orthorhombic MoO2H in No. 31 / DFT-r2SCAN / largest atomic moment: 1.39 μB / magnetisation: 0.00 T / lead of parallel spins over the best other order: -324 meV per magnetic atom
monoclinic tantalum dioxide in No. 14, compare: mixture / DFT-PBE / band gap in PBE: 0.00 eV; vs experiment: TaO2 (P42/mnm): band gap = 0.3 eV (film, spectroscopic ellipsometry)
hexagonal Os3TiHf9Si in No. 194 / DFT-r2SCAN / computed band gap: 0.00 eV
triclinic NaCs2P7 in No. 1 / HSEsol / volume: 34.5 Å³ per atom
RaRhO3 in P63/mmc / DFT-r2SCAN / volume: 15.1 Å³ per atom
triclinic NbAlFeO6 in No. 1, element: Li / the filling of voids (a learned potential's choice of filling) / Li atoms taken up per formula unit: 1
tetragonal CdK2CsI5 in No. 140 / r2SCAN+rVV10 / density: 4.23 g/cm³ / energy above competing phases: 6 meV/atom / cohesive energy: 2.64 eV/atom
Li3Mg2Fe2N4 in C2 / r2SCAN+rVV10 / magnetic moment: 0.09 μB per atom
orthorhombic W3B2P2 in No. 65, spin polarisation off / DFT-PBE / density: 12.13 g/cm³ / cohesive energy: 6.55 eV/atom / states at Fermi level: 0.35 per eV per atom
Pb3FeAs8O24 in C2/m / r2SCAN+U+rVV10 (remark: the magnetic order is undecided) / magnetic moment: 0.11 μB per atom
hexagonal BeLiKF4 in No. 173 / r2SCAN0 / computed least direct gap: 10.54 eV / density: 2.36 g/cm³ / energy above competing phases: -1 meV/atom
ThTaN3 in R-3c / DFT-r2SCAN / density: 11.54 g/cm³ / energy above competing phases: 28 meV/atom / cohesive energy: 7.34 eV/atom
cubic Co16Mo6Si7 in No. 225 / DFT-r2SCAN (remark: the magnetic order is undecided) / magnetic moment: 0.58 μB per atom
tetragonal AlBeRh2 in No. 123 / the RPA on formation and cohesion (on PBEsol's orbitals) / formation energy by the RPA: -0.89 eV per atom / cohesive energy by the RPA: 5.20 eV per atom
monoclinic WCrCl6 in No. 8 / DFT-r2SCAN / largest atomic moment: 2.70 μB / magnetisation: 0.25 T
orthorhombic Sr2Ba3As4 in No. 36 / DFT-r2SCAN / computed least direct gap: 1.22 eV
RhZnGa2 in P42nm, no spin / DFT-r2SCAN / formation energy: -0.41 eV per atom
sanguite (potassium copper trichloride) / r2SCAN+rVV10 / volume: 23.2 Å³ per atom; vs experiment: volume = 24.06 Å³/atom (diffraction)
cubic In3Au9Dy4 in No. 221, spin polarisation off / DFT-PBE / bulk modulus: 96 GPa
rhombohedral Pd3CuK2O6 in No. 166 / PBEsol+DMFT at 600 K / magnetic ions' share of the states at the poorer edge of the gap by DMFT, taken as 0 if there is no gap or a wide band sets it: 0.0 %
rhombohedral LiNa4F5 in No. 166 / DFT-PBE / density: 2.67 g/cm³ / energy above competing phases: 27 meV/atom / cohesive energy: 3.91 eV/atom
Cu3O4 in Cmmm / r2SCAN+rVV10 / largest atomic moment: 0.34 μB / magnetisation: 0.14 T / size of the spin polarisation at Fermi level: 63 % / lead of parallel spins over the best other order: 16 meV per magnetic atom
orthorhombic Hg2Cs in No. 74 / r2SCAN+rVV10 / shear modulus: 6 GPa / Young's modulus: 16 GPa
tetragonal Mn2BaGe2 in No. 139 / DFT-r2SCAN / density: 5.94 g/cm³ / energy above competing phases: -68 meV/atom / cohesive energy: 3.74 eV/atom / states at Fermi level: 0.18 per eV per atom